First-principles data

When CdH12TeO9 in R3 is calculated with GW (G₀W₀@HSE06), the theoretical minimum direct band gap is 7.269 eV.

We ran HSE06+D3(BJ) on sulfur mononitride in P21/c and found that its theoretical E_gap is 3.58 eV.

We ran SevenNet-0 (machine-learned potential) on CsAgCdSe2 in I-4m2 (remark: without LO-TO splitting) and found that its highest Γ-point phonon frequency is 139 cm^-1.

We ran HSE06+D3(BJ) on C2H8N4O3 in P21/c and found that its cell volume per atom is 8.4 Å^3/atom. Experiment gives C2H8N4O3 (P21/c) a volume of 8.65 Å³/atom (293 K, diffraction).

When Nb8Fe in Fmmm is calculated with MS0, the electronic density of states near the Fermi level (within about 0.2 eV) is 0.976 states/eV per atom.

We ran HISS on Mo4AuGeC2 in P-6m2 (-0.8% uniaxial strain along [11-20]) and found that its theoretical E_gap is 0.00 eV.

We ran vdW-DF-cx on CoNiCu in P4/nmm and found that its theoretical E_gap is 0.00 eV.

When BiSbSe3 in Cc is calculated with MACE-MPA-0 (machine-learned potential) (remark: doubtful: it relaxed to a cell whose proportions differ from the given one's by over 8%; without LO-TO splitting), the highest Γ-point phonon frequency is 188 cm^-1.

We ran MACE-MPA-0 (machine-learned potential) on CuAlSiTe4 in I-4 and found that its heat of formation is -0.24 eV atom⁻¹.

When CsUAuTe3 in Cmcm (+2.4% biaxial strain in the (010) plane) is calculated with HSE06, the net magnetization is 0.33 μB per atom.

We ran r²SCAN on Mg2Cd2ZnTe5 in R3m and found that its cell volume per atom is 26.6 Å^3/atom.

When Na2PtO3 in C2/m is calculated with MACE-MPA-0 (machine-learned potential), the cell volume per atom is 11.8 Å^3/atom. As measured, Na2PtO3 (C2/c) has a volume of 11.23 Å³/atom (diffraction).